Crystal & Space group & System & Theory & Remark & Result & expt. \\
\hline
delta-niobium mononitride & - & - & PBEsol & - & density of states within about 0.2 eV of the Fermi level 0.451 states/eV per atom; mean Fermi velocity 8.614 10⁵ m/s; shear modulus (Hill average) 141.8 GPa; Young's modulus (Hill average) 372.0 GPa; elastic constant C11 719.9 GPa; elastic constant C12 133.0 GPa & shear modulus 165 GPa (Voigt average of elastic constants measured by neutron scattering), Young's modulus 360 GPa (cubic, 298 K), C11 608 GPa (295 K, neutron scattering), C12 134 GPa (295 K, neutron scattering) \\
ZnGeSi2N4 & I-4 & at 1.5 GPa & PBE & - & density of states within about 0.2 eV of the Fermi level 0.079 states/eV per atom & - \\
Mo1 Re1 S4 & - & 2D form, under an in-plane biaxial strain of +2% & PBE+SOC & - & density of states within about 0.2 eV of the Fermi level 0.577 states/eV per atom & - \\
Ge2 Hf1 Ti1 & Amm2 & +3% biaxial strain parallel to (001) & PBEsol & - & density of states within about 0.2 eV of the Fermi level 0.480 states/eV per atom; energy relative to the unstrained cell 19.83 meV/atom; mean in-plane stress, positive in tension 5.567 GPa & - \\
In & Im-3m & - & PBEsol & - & density of states within about 0.2 eV of the Fermi level 0.453 states/eV per atom; mean Fermi velocity 15.36 10⁵ m/s; elastic constant C11 43.03 GPa; elastic constant C12 45.53 GPa; elastic constant C44 12.29 GPa & - \\
Re1 S1 Se1 & - & 2D form & revPBE & - & density of states within about 0.2 eV of the Fermi level 0.913 states/eV per atom & - \\
bcc elemental iron & - & -2% biaxial strain parallel to (001) & PBE & - & density of states within about 0.2 eV of the Fermi level 0.969 states/eV per atom; mean Fermi velocity 4.001 10⁵ m/s; spin polarisation near the Fermi level 45.17 %; largest spin moment on one atom 2.150 μB; mean in-plane stress, positive in tension -5.174 GPa & unstrained Fe (bcc, Im-3m): ordered moment 2.22 μB (for Fe, polarised neutron diffraction) \\
TiCoGa5 & P4/mmm & - & r2SCAN & - & density of states within about 0.2 eV of the Fermi level 0.370 states/eV per atom & - \\
N3 Ru2 Zr1 & I4/mmm & - & PBEsol & - & density of states within about 0.2 eV of the Fermi level 0.605 states/eV per atom; spin polarisation near the Fermi level 1.23 %; largest spin moment on one atom 0.507 μB & - \\
2H-elemental silver & - & - & PBEsol & - & density of states within about 0.2 eV of the Fermi level 0.286 states/eV per atom; mean Fermi velocity 13.35 10⁵ m/s & - \\
WVS3Te & P3m1 & on the lattice of WMoS3Te & PBE+D3(BJ) & - & density of states within about 0.2 eV of the Fermi level 0.429 states/eV per atom; spin polarisation near the Fermi level -44.65 %; largest spin moment on one atom 0.683 μB & - \\
divanadium pentasulfide & Cmmm & Cmmm starting structure & PBEsol & - & density of states within about 0.2 eV of the Fermi level 0.536 states/eV per atom; spin polarisation near the Fermi level 17.48 %; largest spin moment on one atom 0.512 μB & - \\
Cu1 O4 Sn3 & P4mm & +1.6% biaxial (001) strain at constant perpendicular cell length & LDA & - & density of states within about 0.2 eV of the Fermi level 0.236 states/eV per atom & - \\
tin monocarbide & P3m1 & - & rVV10 & - & density of states within about 0.2 eV of the Fermi level 0.235 states/eV per atom & - \\
Nb1 S2 Te2 W1 & P3m1 & +3% axial strain in the [11$\bar{2}$0] direction & r2SCAN & - & density of states within about 0.2 eV of the Fermi level 0.608 states/eV per atom & - \\
Pt2PdNiSi4 & Pm & +2% biaxial strain in the (100) plane & PBEsol & - & density of states within about 0.2 eV of the Fermi level 0.308 states/eV per atom; energy relative to the unstrained cell 10.22 meV/atom; mean in-plane stress, positive in tension 5.525 GPa & - \\
PbSi3C2Ge2 & P3m1 & - & rev-vdW-DF2 & - & density of states within about 0.2 eV of the Fermi level 0.187 states/eV per atom & - \\
RhCu2Al6 & I4/mmm & at 3 GPa & PBE & - & density of states within about 0.2 eV of the Fermi level 0.331 states/eV per atom & - \\
NiAs-type chromium(II) telluride & - & - & WC & - & density of states within about 0.2 eV of the Fermi level 0.496 states/eV per atom; mean Fermi velocity 3.806 10⁵ m/s; spin polarisation near the Fermi level 57.77 %; largest spin moment on one atom 3.736 μB & ordered moment 2.45 μB (NiAs type, for Cr) \\
Co3 Fe1 & Pmmm & - & PBEsol & - & density of states within about 0.2 eV of the Fermi level 1.001 states/eV per atom; mean Fermi velocity 3.047 10⁵ m/s; spin polarisation near the Fermi level -55.64 %; largest spin moment on one atom 2.440 μB & - \\
Co3SeSi2S & R3m & - & PBEsol & - & density of states within about 0.2 eV of the Fermi level 0.637 states/eV per atom; spin polarisation near the Fermi level 6.10 %; largest spin moment on one atom 0.104 μB & - \\
Co1 Cu1 In2 Li4 & R3m & +1.5% biaxial (11$\bar{2}$0) strain at constant perpendicular cell length & PBEsol & - & density of states within about 0.2 eV of the Fermi level 0.552 states/eV per atom; spin polarisation near the Fermi level -22.79 %; largest spin moment on one atom 0.452 μB; energy relative to the unstrained cell 2.858 meV/atom; mean in-plane stress, positive in tension 1.993 GPa & - \\
Si4 Ta1 Ti2 V1 & Pmmm & +1.5% axial strain in the [010] direction & LDA+SOC & - & density of states within about 0.2 eV of the Fermi level 0.540 states/eV per atom & - \\
Al1 Au1 I6 K2 & P4/mmm & - & PBE & - & density of states within about 0.2 eV of the Fermi level 0.097 states/eV per atom & - \\
Pd1 Si2 Ti1 & P2$_{1}$/m & P = 6 GPa & WC & - & density of states within about 0.2 eV of the Fermi level 0.324 states/eV per atom & - \\
S1 Se3 Ti2 & - & 2D form, -0.75% in-plane uniaxial strain perpendicular to the shortest lattice vector & PBE & doubtful & density of states within about 0.2 eV of the Fermi level 0.259 states/eV per atom & - \\
BiVAs2Cl2 & Pm & - & r2SCAN+rVV10 & - & density of states within about 0.2 eV of the Fermi level 0.216 states/eV per atom; spin polarisation near the Fermi level -39.86 %; largest spin moment on one atom 2.011 μB & - \\
Mo1 Ta1 W2 & P2/m & +1.5% biaxial strain parallel to (001) & PBE & - & density of states within about 0.2 eV of the Fermi level 0.397 states/eV per atom; mean Fermi velocity 7.368 10⁵ m/s & - \\
Ge2SiC & Pmm2 & - & GFN1-xTB (tight binding) & - & density of states within about 0.2 eV of the Fermi level 0.303 states/eV per atom & - \\
AuNi3In2 & P-6m2 & - & PBE & doubtful & density of states within about 0.2 eV of the Fermi level 0.571 states/eV per atom & - \\
antiperovskite Ni$_{3}$ZnC & - & - & PBE & - & density of states within about 0.2 eV of the Fermi level 0.836 states/eV per atom & - \\
In1 N2 Y1 & P4/mmm & - & PBEsol & doubtful & density of states within about 0.2 eV of the Fermi level 0.024 states/eV per atom & - \\